With HSE06@PBE, we obtain for ZnMgSSe (No. 156) a calculated smallest direct gap of 2.932 eV. With LDA, we obtain for ScPO4 (No. 82) (remark: without LO-TO splitting) a highest zone-center phonon frequency of 1101 cm⁻¹. With LDA, we obtain for ZrGe2SiO8 (P3m1) (remark: doubtful: it includes the strain energy of another functional's geometry) a formation energy of -2.46 eV per atom. With PBEsol, we obtain for Zn3HgS4 (No. 156) (+1.5% (0001) biaxial strain) a mean electron effective mass of 0.11 electron masses. Calculations on GaSb (+0.8% uniaxial deformation along [001]) with r2SCAN yield a volume of 29.0 Å³ per atom. With MACE-MPA-0 (machine-learned potential), we obtain for BiLiCs2Br6 (No. 225) (+1% uniaxial deformation along [111]) a volume of 36.9 Å³ per atom. With rev-vdW-DF2, we obtain for Ga2NP (No. 164) a density of states within about 0.2 eV of the Fermi level of 0.264 states/eV per atom. With PBEsol, we obtain for InAlAsSb (Pmm2) a density of states within about 0.2 eV of the Fermi level of 0.399 states/eV per atom. With PBE, we obtain for Zr3HfO8 (No. 25) (+3% biaxial strain in (010), no Poisson relaxation) an energy relative to the unstrained cell of 19.63 meV/atom and a mean in-plane stress, positive in tension of 8.191 GPa. With GLLB-SC, we obtain for Li9P2N (No. 166) (-1.5% (10-10) biaxial strain) a hole mass (harmonic mean over directions) of 1.099 m_e. With r2SCAN+D3(BJ), we obtain for Ag2AuSn (P3m1) (+1.5% biaxial strain in the (0001) plane, other dimensions held) (remark: doubtful) a density of states within about 0.2 eV of the Fermi level of 0.303 states/eV per atom. Calculations on Ag4Zr3Ge2 (No. 189) (-3% (0001) biaxial strain) with PBE yield a volume of 18.5 Å³ per atom. With PBEsol, we obtain for VTi3O8 (No. 65) (+2.4% (001) biaxial strain) a longest distance from V to its first shell of neighbours of 1.995 Å and a strain normal to the (001) plane of -1.429 %. Calculations on Al2Zr4SbP (No. 6) (+3% (001) biaxial strain) with PBEsol yield a lattice constant a of 5.597 Å, a lattice constant b of 4.002 Å, a lattice constant c of 7.027 Å, a density of 6.030 g/cm³, a mean distance to the nearest neighbour of 2.712 Å and a shortest distance from P to its first shell of neighbours of 2.580 Å. With PBE, we obtain for GeCSe4 (Cc) (+1.12% shear strain between [100] and [010]) a mean distance to the nearest neighbour of 2.124 Å, a shortest distance from Ge to its first shell of neighbours of 2.393 Å and a longest distance from Ge to its first shell of neighbours of 2.471 Å. Calculations on Al6PAs3Sb2 (No. 25) (+2.4% uniaxial deformation along [010]) with LDA yield a volume of 24.3 Å³ per atom. With PBE, we obtain for Ni3La7 (No. 186) a density of states within about 0.4 eV of the Fermi level of 1.181 states/eV per atom. With PBEsol+D3, we obtain for rhombohedral CsGeBr3 (R3m) (remark: doubtful: this method may have relaxed the cell to another structure than the given one) a calculated smallest direct gap of 0.278 eV. Calculations on Al with PW91 yield a density of states at the Fermi level of 0.416 states/eV per atom and a mean Fermi velocity of 14.42 10⁵ m/s. With rev-vdW-DF2, we obtain for PbGe2C (P3m1) (-1% biaxial strain in the (0001) plane) a lattice constant a of 3.210 Å, a lattice constant c of 8.913 Å, a density of 7.609 g/cm³, a mean distance to the nearest neighbour of 2.207 Å, a shortest distance from Pb to its first shell of neighbours of 2.888 Å and a longest distance from Pb to its first shell of neighbours of 3.210 Å. With rVV10, we obtain for YGe2SbTe5 (P3m1) a mean electron effective mass of 0.24 electron masses. Calculations on Mg6ZnS7 (R-3m) (+0.75% uniaxial strain along [0001]) with MACE-MPA-0 (machine-learned potential) yield an energy relative to the unstrained cell of 0.384 meV/atom and a uniaxial stress, positive in tension of 0.932 GPa. Calculations on Zn2Ni2Sm (No. 129) with PBE yield a lattice constant a of 3.934 Å and a lattice constant c of 10.69 Å. Calculations on TiIrSi2 (P21/m) with LAK yield a density of states within about 0.2 eV of the Fermi level of 0.455 states/eV per atom. With rev-vdW-DF2, we obtain for Sn2VMoSe8 (No. 10) (pressurized to 4 GPa) a lattice constant a of 6.749 Å, a lattice constant b of 3.493 Å, a lattice constant c of 10.97 Å, a density of 6.534 g/cm³, a mean distance to the nearest neighbour of 2.537 Å and a shortest distance from V to its first shell of neighbours of 2.455 Å. With PBEsol, we obtain for AlGa5In2N8 (No. 8) (+4.5% (100) biaxial strain) an energy relative to the unstrained cell of 50.48 meV/atom and a mean in-plane stress, positive in tension of 13.80 GPa. Calculations on AlHgO2 (No. 166) with PET-OMAD-S (machine-learned potential) yield a volume of 11.4 Å³ per atom. With r2SCAN, we obtain for L12 Cu3Pd (No. 221) (+2% (001) biaxial strain) a lowest optical phonon at the zone centre (negative if imaginary) of 143.3 cm⁻¹. Calculations on TiFeO3 (R3c) with HSE06 yield a net magnetic moment of 0.80 μB per atom. With PBEsol, we obtain for orthorhombic Ba2SiO4 (No. 62) (pressurized to 3 GPa) a lattice constant a of 7.405 Å, a lattice constant b of 5.676 Å, a lattice constant c of 10.04 Å, a density of 5.771 g/cm³, a mean distance to the nearest neighbour of 1.917 Å and a shortest distance from O to its first shell of neighbours of 1.633 Å. Measurements on Ba2SiO4 (Pnma) find a = 7.513, b = 5.772, c = 10.225 Å (diffraction, on the paper's own axes). Measurements on Ba2SiO4 (Pnma) at ambient pressure find a density of 5.48 g/cm³ (Eu2+-activated phosphor). Calculations on NiTi (No. 129) (pressurized to 7.5 GPa) with PBE yield a density of states within about 0.2 eV of the Fermi level of 1.170 states/eV per atom, a mean Fermi velocity of 2.280 10⁵ m/s and an enthalpy relative to the P-6m2 structure of -210.8 meV/atom. Calculations on ZrGe2SiTe8 (C2/m) with r2SCAN (remark: doubtful: it includes the strain energy of another functional's geometry) yield a formation energy of -0.07 eV per atom.